DFT results

The (110) surface of LaGaSb2 (C2221) (8.5 Å film) was studied in PBEsol, where its γ_surf equals 0.94 J m⁻².
A 2D sheet of 4H-tin diselenide (P6_3mc) (layer count 1) was studied in PBE+D3(BJ), where its energy of cleavage equals 0.36 J m⁻².
Within HSE06, the (11-20) surface plane of CaMg2Bi2 (P-3m1) (t_film = 4.8 Å) is found to have a calculated bandgap energy of 1.71 eV.
Experiment gives NbSi2 (P6222) a work function of 4.18 eV (298 K). Within PBEsol, the (001) surface plane of C11b niobium disilicide (t_film = 12.3 Å) is found to have a work function of 4.25 eV.
The (100) surface plane of Ca2CuO2Cl2 (calcium copper oxychloride) (I4/mmm) (t_film = 5.7 Å) was studied in PBE, where its work function equals 4.58 eV.
Within SevenNet-0 (machine-learned potential), HfWN2 (P-3m1) is found to have a second-order elastic constant C44 of 82.13 GPa, a Poisson's ratio (Voigt–Reuss–Hill average) of 0.378, a polycrystalline longitudinal elastic wave velocity vl of 6.049 km s⁻¹, an aggregate shear-wave velocity VS of 2.679 km s⁻¹ and a Debye temperature ΘD from the average sound velocity of 409.1 K.
Within PBEsol, the (100) surface plane of Zr4CP4 (I4/mmm) (t_film = 9.2 Å) is found to have an average distance from each atom to its closest neighbor of 2.393 angstrom, an extent of the slab's atomic coordinates along the surface normal of 7.664 angstrom and a minimum interatomic distance of 2.043 angstrom.
Within MACE-MPA-0 (machine-learned potential), the (110) surface plane of Pb2SeTe (Pmc2_1) (t_film = 9.5 Å) is found to have a γ_surf of 0.16 J m⁻².
Within r²SCAN+D3(BJ), HfTiSe2Te2 (Pm) is found to have a unit-cell edge length a of 6.444 angstrom, a unit-cell parameter b of 3.755 angstrom, a unit-cell parameter c of 6.503 angstrom, a density of 6.748 g cm⁻³, an average distance from each atom to its closest neighbor of 2.653 angstrom and a cell angle beta (conventional cell) of 90.04 °.
Within MACE-MPA-0 (machine-learned potential), the (10-11) surface plane of Y2TeO6 (R-3) (t_film = 4.9 Å) is found to have a γ_surf of 0.75 J m⁻².
In experiments on K2As2SnS6 (P-3), the optical gap is 1.89 eV (at an unstated temperature, by diffuse reflectance, on a powder). K2As2SnS6 (P-3) was studied in PBEsol, where its calculated bandgap energy equals 1.33 eV.
Within LDA, a (001) film of SiO2 (about 9 Å thick, with S for the outermost O) is found to have an average distance from each atom to its closest neighbor of 1.655 angstrom, a z_max − z_min of the atomic positions of 8.844 angstrom and a shortest interatomic distance between a substituted site and the remainder of the film of 1.934 angstrom.
Within HSEsol, the (11-20) surface plane of NaBeAs (P6_3/mmc) (t_film = 9.6 Å) is found to have a calculated min. direct gap of 2.148 eV.
A neutral Ga vacancy (site 2 of 3) in In3Ga3Al2N8 (Cm) (32-atom cell, from the pure elements) was studied in PBE, where its formation energy equals 6.53 eV.
A 2D sheet of LiO4I (I4_1/a) (3-layer-thick film) was studied in PBEsol+D3, where its energy of cleavage equals 0.76 J m⁻².
An As substitutional on Se (AsSe) (next to 3 Ga) in ScInGa2Se6 (P-3m1) (1/18 substitution) was studied in PBE, where its density of states within about 0.4 eV of the Fermi energy equals 0.289 states/eV per atom.
The (10-10) surface plane of Co2NiSi6 (P-3m1) (t_film = 13.2 Å) was studied in r2SCAN, where its work function equals 4.96 eV.
Within PBE+D3(BJ), a 2D sheet of Mo2S3Se (C2/m) (2-layer-thick film) (remark: doubtful) is found to have an electron band mass of 0.64 m_e.
Experimentally, Si (Fd-3m) has a shear modulus of 66.5 GPa, a Young's modulus of 160 GPa (298 K), a C11 of 167.4 GPa (single crystal, 298 K), a C12 of 63.9 GPa (diamond, 300 K), a C44 of 80 GPa (single crystal, 300 K) and a Poisson's ratio of 0.28 (diamond cubic, 300 K, (100) orientation). Within GFN1-xTB (tight binding), c-silicon is found to have a G_VRH of 46.83 GPa, a Hill Young's modulus EH of 118.5 GPa, a second-order elastic constant C11 of 129.1 GPa, a second-order elastic constant C12 of 61.46 GPa, a second-order elastic constant C44 of 58.24 GPa and a Poisson's ratio (Voigt–Reuss–Hill average) of 0.265.
Within r2SCAN, the (110) surface plane of C1b MnPtSb (t_film = 4.4 Å) is found to have a net spin moment of 1.43 Bohr magnetons per atom.
Within SCAN, KTiO3 (Pmm2) is found to have a density of states within about 0.4 eV of the Fermi energy of 0.480 states/eV per atom.
Within PBEsol, a (100) film of Al2O3 (about 12 Å thick, with In for the outermost Al) is found to have a calculated bandgap energy of 3.12 eV.
Within r2SCAN, the (100) surface plane of HfCoNiSi2 (P4/nmm) (t_film = 7.4 Å) is found to have a γ_surf of 2.62 J m⁻².
Within optB88-vdW, Cs3RbH4 (Pm-3m) is found to have a formation energy of -0.30 eV per atom.
In experiments on ScN (Fm-3m), the band gap is 0.9 eV. Within HSE06, rocksalt scandium nitride is found to have a calculated bandgap energy of 0.90 eV.
Experimentally, GaSe (P-6m2) has an ionisation energy of 5.4 eV (ultraviolet photoemission in ultrahigh vacuum). A 2D sheet of gamma-gallium selenide (layer count 1) was studied in PBE+D3(BJ), where its valence band maximum below the vacuum level equals 5.83 eV.
Within MACE-MPA-0 (machine-learned potential), CuCo2S4 (copper cobalt sulfide) (Fd-3m) is found to have a formation energy of -0.41 eV per atom.
Within LDA, Y2LuScTa4O16 (C2) is found to have a hole effective mass (harmonic mean over directions) of 1.934 m_e and a mixing energy relative to YScTa2O8 and YLuTa2O8 in the C2 structure of 1.148 meV atom⁻¹.
Within PBEsol, a neutral W vacancy (8-fold site) in W2As3 (C2/m) (30-atom cell) is found to have a density of states within about 0.4 eV of the Fermi energy of 0.417 states/eV per atom.
Within PBEsol, Ru2N (R-3m) is found to have a density of states within about 0.2 eV of the Fermi energy of 1.008 states/eV per atom and a mean Fermi velocity ⟨vF⟩ of 4.613 10⁵ m/s.
The (11-20) surface plane of Ga2NAs (R3m) (t_film = 3.6 Å) was studied in r2SCAN (remark: doubtful: it includes the strain energy of another functional's geometry), where its γ_surf equals 0.23 J m⁻².
Co4Al3Fe (Im-3m) was studied in LDA, where its formation energy equals -0.50 eV per atom.